DFT results

When a neutral Pb vacancy defect (Vac_Pb) (5-fold site) in Pb2GeS4 [No. 14] (supercell size: 28 atoms) is calculated with GGA-PBEsol, the mean outward shift of the defect site's first shell of neighbours is 0.063 Å and the largest shift of a host atom is 0.229 Å.
We ran GGA-PBEsol on Cd2P3Cl [No. 15] and found that its density is 4.453 g/cm³, its mean distance to the nearest neighbour is 2.379 Å, its lattice constant a is 7.964 Å, its lattice constant b is 8.971 Å, its lattice constant c is 7.511 Å and its β of the conventional cell is 101.0 °. Experimentally, it has a = 7.988, b = 8.988, c = 7.555 Å (on the paper's own axes).
We ran GGA-PBE on the (100) surface plane of MoGeSi [No. 31] (d_slab = 5.1 Å) and found that its surface energy is 1.93 J/m².
When the (11-20) surface of CoCu2 [P-3m1] (3.7 Å film) is calculated with GGA-PBEsol, the net magnetic moment is 0.62 μB per atom.
When an In dopant on a Si site (In_Si) in YNi2Si2 [No. 139] (sublattice concentration 1/10) is calculated with GGA-PBEsol, the lattice constant a is 3.988 Å, the lattice constant c is 9.456 Å, the mean distance from the doped site to its 5 nearest neighbours is 2.536 Å and the change in volume per atom is 3.337 %.
We ran MACE-MPA-0 (machine-learned potential) on the (100) surface plane of Fe5Ni2 [No. 12] (d_slab = 8.2 Å) and found that its surface energy is 2.28 J/m².
When a 2D slab of rhombohedral molybdenum(IV) sulfide (1-layer) is calculated with HSE (remark: doubtful: the step to a band edge, which was taken from another method's bands, may not hold here), the calculated band gap is 2.40 eV.
When a sheet of Bi6Sb2Se11S is calculated with GGA-PBEsol, the ionization potential is 5.73 eV.
We ran GGA-PBEsol on wolframite-type ScTaO4 [P2/c] and found that its formation energy is -3.29 eV per atom.
We ran GGA-PBEsol on a neutral Ge vacancy (site 1 of 5) in Ge7C [C2/m] (32-atom cell) and found that its largest shift of a host atom is 0.701 Å.
We ran r2SCAN+rVV10 on MgMn6Sn6 [No. 191] and found that its density of states within about 0.4 eV of the Fermi level is 0.633 states/eV per atom, its spin polarisation near the Fermi level is -43.18 % and its largest spin moment on one atom is 3.593 μB. Experimentally, it has an ordered moment of 2.32 μB (powder, for Mn, 2 K, neutron diffraction).
We ran HSE06@PBE on a sheet of BiSb3Se2Te2S2 and found that its calculated band gap is 1.06 eV.